Calculated properties

CdI2 (space group P-3m1), Se substituting for I (site 2 of 5), 1 in 30; HSE06+D3(BJ); calculated widest gap near the Fermi level 1.905 eV; calculated gap between filled and empty levels 1.042 eV; net spin moment of the cell 1 μB; largest spin moment on one atom 0.596 μB; vs lab value: undoped CdI2 (phase not stated): band gap 3.48 eV
rhombohedral KScSeTe (space group R3m), neutral vacant Se site (VSe), simulation box of 28 atoms; BEEF-vdW (remark: doubtful: the moment doesn't fit the electron count, so bands are partly filled on this k-mesh); calculated widest gap near the Fermi level 0.759 eV; calculated gap between filled and empty levels 0.000 eV
CuZn2GaTe4 (space group I-42m); HSE06 hybrid DFT; calculated widest gap near the Fermi level 1.677 eV; calculated gap between filled and empty levels 1.677 eV
orthorhombic magnesium orthovanadate (Mg3V2O8) (space group Cmce), substitutional Te on the Mg site (Te_Mg) (site 2 of 2), site fraction 1/6; HSE06 hybrid DFT (remark: doubtful); calculated widest gap near the Fermi level 1.250 eV; vs lab value: undoped Mg3V2O8 (Cmce): optical gap 3.85 eV (fundamental absorption boundary, optical absorption)
trigonal Mg2CdZnS4 (space group P3m1), neutral vacant S site (VS) (site 4 of 8), simulation box of 48 atoms; HSE06 hybrid DFT; calculated widest gap near the Fermi level 2.389 eV; calculated gap between filled and empty levels 2.389 eV
2H-tungsten disulphide; HSE06+D3(BJ); calculated widest gap near the Fermi level 1.316 eV; calculated gap between filled and empty levels 1.316 eV; vs lab value: band gap 1.32 eV (indirect, bulk)
rhombohedral In4Al2P3As3 (space group R3), neutral vacant As site (VAs) (site 1 of 3), simulation box of 24 atoms; HSE06 hybrid DFT; calculated widest gap near the Fermi level 0.553 eV; calculated gap between filled and empty levels 0.000 eV
tetragonal Mg2AgAlTe4 (space group I-42m); HSE06 hybrid DFT; calculated widest gap near the Fermi level 2.683 eV; calculated gap between filled and empty levels 2.683 eV
tetragonal MgZn2WN4 (space group I-42m); r2SCAN meta-GGA; calculated widest gap near the Fermi level 2.672 eV; calculated gap between filled and empty levels 2.672 eV
Ba3Sr4O7 (space group Immm), S substituting for O (site 4 of 4), 1 in 14; DFT (PBEsol); calculated widest gap near the Fermi level 2.306 eV; calculated gap between filled and empty levels 2.306 eV
cubic Mg2HfO4 (space group Fd-3m); rMS-RPBEl; calculated widest gap near the Fermi level 4.792 eV; calculated gap between filled and empty levels 4.792 eV
tetragonal MgCdHgTe3 (space group P-4m2), substitutional Mn on the Cd site (MnCd), site fraction 1/4; HSE06 hybrid DFT; calculated widest gap near the Fermi level 1.341 eV; calculated gap between filled and empty levels 1.341 eV; net spin moment of the cell 5 μB; largest spin moment on one atom 4.487 μB
wurtzite zinc telluride (space group P63mc), substitutional Sc on the Zn site (ScZn), site fraction 1/18; DFT-LDA (remark: doubtful: the moment doesn't fit the electron count, so bands are partly filled on this k-mesh); calculated widest gap near the Fermi level 1.253 eV; calculated gap between filled and empty levels 0.000 eV; vs lab value: ZnTe (P63mc): band gap 2.3 eV (nanostructure, micro-photoluminescence of single nanowires at room temperature)
monoclinic K2NaBP2 (space group C2/m), neutral vacant K site (VK) (8-fold site), simulation box of 36 atoms; MS1 (remark: doubtful: the moment doesn't fit the electron count, so bands are partly filled on this k-mesh); calculated widest gap near the Fermi level 2.269 eV; calculated gap between filled and empty levels 0.000 eV
orthorhombic magnesium aluminum oxide (MgAl2O4) (space group Cmcm); DSH; calculated widest gap near the Fermi level 9.069 eV; calculated gap between filled and empty levels 9.069 eV
trigonal NaHgBiF6 (space group P3); PBEsol+D3; calculated widest gap near the Fermi level 3.171 eV; calculated gap between filled and empty levels 3.171 eV
Tl2PdFBr3 (space group Amm2), I substituting for Br (site 1 of 2), 1 in 12; HSE06 hybrid DFT (remark: doubtful); calculated widest gap near the Fermi level 1.619 eV
orthorhombic Ba3CaTe4 (space group Cmmm), substitutional Sb on the Te site (SbTe) (next to 5 Ba and 1 Ca), site fraction 1/16; DD-r2SCANH (remark: doubtful); calculated widest gap near the Fermi level 1.145 eV
Cd2Zn3S3Se2 (space group Imm2), neutral S interstitial, 30-atom cell; HISS; calculated widest gap near the Fermi level 2.513 eV; calculated gap between filled and empty levels 2.513 eV
Rb2LiInF6 (space group Fm-3m), neutral In vacancy, 40-atom cell; LAK; calculated widest gap near the Fermi level 6.601 eV; calculated gap between filled and empty levels 0.000 eV
orthorhombic RbAu2AsS4 (space group I222), substitutional Si on the As site (SiAs), site fraction 1/4; HSE06 hybrid DFT; calculated widest gap near the Fermi level 1.948 eV; calculated gap between filled and empty levels 0.000 eV
LaCrF6 (space group Fm-3m); HISS; calculated widest gap near the Fermi level 7.372 eV; calculated gap between filled and empty levels 7.372 eV; largest spin moment on one atom 2.584 μB
monoclinic RbGaCr2O8 (space group C2/m), substitutional vanadium on the Cr site, site fraction 1/6; DSH; calculated widest gap near the Fermi level 4.726 eV; calculated gap between filled and empty levels 4.726 eV; net spin moment of the cell 1 μB; largest spin moment on one atom 0.819 μB
triclinic Ga8TeSe5S2 (space group P1), substitutional Cd on the Ga site (CdGa) (site 6 of 8), site fraction 1/16; HSE06+D3(BJ); calculated widest gap near the Fermi level 0.806 eV; calculated gap between filled and empty levels 0.000 eV
ordered chalcopyrite zinc tin phosphide, substitutional Re on the Zn site (ReZn), site fraction 1/8; HSE06 hybrid DFT; calculated widest gap near the Fermi level 0.273 eV; calculated gap between filled and empty levels 0.000 eV; net spin moment of the cell 1 μB; largest spin moment on one atom 0.357 μB; vs lab value: ZnSnP2 (chalcopyrite, I-42d): band gap 1.45 eV (300 K, direct, undoped)
tetragonal Ag6SiSO8 (space group I41/amd); HISS (remark: doubtful); calculated widest gap near the Fermi level 1.501 eV
monoclinic Bi3SbSe3 (space group P21/m), substitutional As on the Bi site (AsBi) (next to 1 Sb and 5 Se), site fraction 1/12; DFT-LDA (remark: doubtful: the cells may differ in a second way, such as a distortion that only some of them made, so their differences needn't come from the stated change); calculated widest gap near the Fermi level 0.541 eV; calculated gap between filled and empty levels 0.541 eV
rhombohedral SrSnHf2O6 (space group R3), neutral vacant O site (VO) (next to 2 Hf and 1 Sn), simulation box of 30 atoms; HSE06 hybrid DFT; calculated widest gap near the Fermi level 1.819 eV; calculated gap between filled and empty levels 1.819 eV
triclinic Cs2Se2O5 (space group P1); HSE06 hybrid DFT; calculated widest gap near the Fermi level 5.138 eV; calculated gap between filled and empty levels 5.138 eV
SrVSi2O7 (space group Cmcm), S substituting for O (site 4 of 4), 1 in 28; WC (remark: doubtful); calculated widest gap near the Fermi level 1.645 eV
rhombohedral KNaHg2Br6 (space group R-3); r2SCAN meta-GGA; calculated widest gap near the Fermi level 2.571 eV; calculated gap between filled and empty levels 2.571 eV
tetragonal ZnAl2GeN4 (space group I-42m), substitutional S on the N site (SN), site fraction 1/20; optB88-vdW; calculated widest gap near the Fermi level 2.449 eV; calculated gap between filled and empty levels 0.000 eV